Compound & Symmetry & System & Functional & Volume [Å³ per atom] & measured \\
\hline
sodium scandium selenide NaScSe2 & P-3m1 & - & MS2 & 23.1 & - \\
SnGe3O8 & R-3 & - & HSE06 hybrid DFT & 9.1 & - \\
NaHS & I4/m & - & HSE06 hybrid DFT & 17.9 & - \\
calcium aluminum arsenide Ca3Al2As4 & C2/c & -1.2% isotropic strain within the (010) plane & HSE06 hybrid DFT & 23.8 & - \\
Zr6AgIn & Pm-3 & - & r2SCAN meta-GGA & 21.8 & - \\
AlGaSb2S6 & R3m & - & HSE06+D3(BJ) & 20.3 & - \\
AlIn4P2N3 & Imm2 & - & r2SCAN meta-GGA & 18.0 & - \\
Ti6Nb4CoPd & I4/mmm & - & r2SCAN meta-GGA & 16.3 & - \\
tantalum niobium arsenide TaNbAs2 & Pc & - & r2SCAN meta-GGA & 17.5 & - \\
Al5PSb4 & R3m & - & PET-OMAD-S+D3(BJ) (machine-learned potential) & 26.4 & - \\
BaAg2SiS4 & I-42m & - & MS1 & 23.4 & - \\
zinc-blende InN & - & pressurized to 5 GPa & LAK & 15.7 & InN (P63mc) at ambient pressure: volume = 15.39 Å³/atom (diffraction) \\
scandium gallium indium nitride Sc2Ga2InN5 & Immm & - & DFT (PBEsol) & 10.8 & - \\
SiBr3 & R-3 & at 2 GPa & HSE06+D3 & 29.9 & SiBr3 (C2/m) at ambient pressure: volume = 33.76 Å³/atom (173 K, diffraction) \\
indium gallium selenide InGaSe2 & P-1 & - & DFT (PBEsol) & 25.7 & - \\
Cd4SSe2Te & R3m & - & r2SCAN meta-GGA & 23.5 & - \\
Al3InAsSb3 & Cm & +1% isotropic strain within the (001) plane & SevenNet-0 (machine-learned potential) & 29.9 & - \\
NaIBr2 & P63/mmc & - & DFT-LDA & 33.7 & - \\
rhombohedral Al4C3 & R-3m & uniaxial strain ε = -1.2% along [11-20] & DFT (PBEsol) & 11.4 & unstrained Al4C3 (R-3m): volume = 11.42 Å³/atom (diffraction) \\
Ta-Ni compound Ta2Ni & P4/nmm & - & DFT (PBEsol) & 15.3 & Ta2Ni (I4/mcm): volume = 15.55 Å³/atom (diffraction) \\
GaAl2BAs4 & Pmm2 & - & r²SCAN+rVV10 & 20.3 & - \\
tetragonal scheelite VBiO4 & - & uniaxial strain ε = +1% along [001] & MACE-MPA-0 (machine-learned potential) & 13.2 & unstrained VBiO4 (Pbcn): volume = 13.51 Å³/atom (diffraction) \\
gold copper germanide AuCu6Ge & P-6m2 & - & r2SCAN meta-GGA & 12.7 & - \\
tantalum molybdenum indium carbide TaMoInC & P-6m2 & - & HSE03 & 15.1 & - \\